DFT results

PET-OMat-S (machine-learned potential) predicts that zinc-blende ZnS ((001) plane strained biaxially by +1.5%) has an average volume per atom of 20.5 A^3/atom. As measured, unstrained ZnS (F-43m) has a volume of 20.51 Å³/atom (diffraction).